DFT results

Tersoff (force field) run on SiGe in Pmma, -0.5% biaxial strain in the (001) plane finished: volume per atom = 21.2 Å^3/atom
GGA-PBEsol run on zircon-type HfSiO4, at a pressure of 12 GPa (remark: doubtful) finished: electron band mass = 1.54 m_e
PET-OMat-S (machine-learned potential) run on MgZn2O3 in I4/mmm, -0.75% uniaxial strain along [001] finished: volume per atom = 10.0 Å^3/atom
PET-OMat-S (machine-learned potential) run on rock-salt BaS in Fm-3m, +1.5% biaxial strain in the (111) plane finished: elastic strain energy = 3.226 meV atom⁻¹, mean in-plane stress (negative in compression) = 1.012 GPa
GGA-PBEsol run on 3C-SiC in F-43m, +5.4% shear, axes [001] and [110] finished: electron band mass = 0.29 m_e [measured: unstrained SiC (zincblende, F-43m): electron mass 0.31 m_e]
GGA-PBEsol run on rutile RuO2, at a pressure of 1.5 GPa finished: intrinsic resistivity at 300 K = 39.0 μΩ·cm [measured: RuO2 (rutile, P42/mnm) at ambient pressure: resistivity 35 μΩ cm (single crystal, 295 K)]
WC run on Zn2TeSe in P-4m2 (remark: doubtful: it includes the strain energy of another functional's geometry) finished: ΔE_mix vs. F-43m ZnSe and F-43m ZnTe = 22.82 meV atom⁻¹
GGA-PBEsol run on CsCl-type CsBr, at a pressure of 8 GPa finished: harmonic mean of the directional hole effective masses = 0.689 m_e, modulus of rigidity (Hill average) = 23.52 GPa, VRH-averaged elastic modulus E = 61.34 GPa, single-crystal elastic constant C11 = 69.63 GPa, single-crystal elastic constant C12 = 43.43 GPa [measured: CsBr (CsCl structure, Pm-3m) at ambient pressure: shear modulus 8.85 GPa (polycrystal, 298 K, Voigt-Reuss-Hill average of single-crystal constants, from single-crystal elastic constants); CsBr (CsCl type, Pm-3m) at ambient pressure: C12 8.07 GPa (single crystal, 298 K, adiabatic); CsBr (Pm-3m) at ambient pressure: C11 30 GPa (single crystal, 298 K, adiabatic); CsBr (cubic, Pm-3m) at ambient pressure: Young's modulus 23 GPa (293 K, polycrystalline average calculated from single-crystal elastic data)]
GGA-PBEsol run on BeO in Fm-3m finished: volume per atom = 5.9 Å^3/atom [measured: BeO (P63mc): volume 6.90 Å³/atom (diffraction)]
LDA run on C in Fd-3m, -1% (001) biaxial strain finished: electron band mass = 0.40 m_e [measured: unstrained C (diamond, Fd-3m): electron mass 0.386 m_e (single crystal, conductivity, time-resolved cyclotron resonance)]
GW (G0W0@PBE) run on cubic BAs, -1.6% (111) biaxial strain finished: theoretical direct band gap = 3.840 eV [measured: unstrained BAs (zinc blende, F-43m): smallest direct gap 4.12 eV (300 K, spectroscopic ellipsometry)]
GGA-PBEsol run on TaMoCO in P3m1 finished: compression modulus = 272 GPa
LDA run on PdRh in P4/mmm finished: density of states within about 0.4 eV of the Fermi energy = 1.651 states/eV per atom
GGA-PBEsol run on perovskite CsCaCl3 (remark: without LO-TO splitting) finished: maximum zone-center phonon frequency (no LO-TO splitting) = 267 1/cm
PET-OMAD-S+D3(BJ) (machine-learned potential) run on LiC in Immm, +0.8% (001) biaxial strain finished: elastic strain energy = 0.566 meV atom⁻¹, mean in-plane stress (negative in compression) = 1.033 GPa
GGA-PBEsol run on kotulskite (PdTe) finished: Debye temperature from elastic constants = 195.9 K [measured: Debye temperature 213 K (NiAs-type hexagonal, single crystal, calorimetric, low-temperature specific heat)]
GGA-PBEsol run on AgAl3 in R-3m finished: density of states within about 0.2 eV of the Fermi energy = 0.336 states/eV per atom, average Fermi velocity = 10.98 10⁵ m/s, modulus of rigidity (Hill average) = 34.23 GPa, VRH-averaged elastic modulus E = 91.50 GPa, single-crystal elastic constant C11 = 132.7 GPa, single-crystal elastic constant C12 = 63.57 GPa
r²SCAN run on InSe in Fm-3m, on the lattice of InTe finished: theoretical energy gap = 0.00 eV [measured: unstrained InSe (layered bulk crystal, polytype not specified, R3m): band gap 1.35 eV (optical transmission)]
LDA run on antifluorite Rb2S in Fm-3m (remark: doubtful) finished: harmonic mean of the directional hole effective masses = 2.416 m_e
GGA-PBEsol run on alpha-MgH2 in P4_2/mnm finished: volume per atom = 10.0 Å^3/atom [measured: volume 10.27 Å³/atom (diffraction)]
GGA-PBE run on L12 Pt3In finished: volume per atom = 16.6 Å^3/atom [measured: volume 15.86 Å³/atom (diffraction)]
revPBE+D3(BJ) run on BaAlSiH in P3m1, -2.4% [0001] uniaxial strain finished: theoretical direct band gap = 1.210 eV
PET-OMAD-S (machine-learned potential) run on Be5Co in F-43m (remark: without LO-TO splitting) finished: maximum zone-center phonon frequency (no LO-TO splitting) = 1004 1/cm
PBE+D4 run on Rb3NaBr4 in Pm-3m finished: harmonic mean of the directional hole effective masses = 1.367 m_e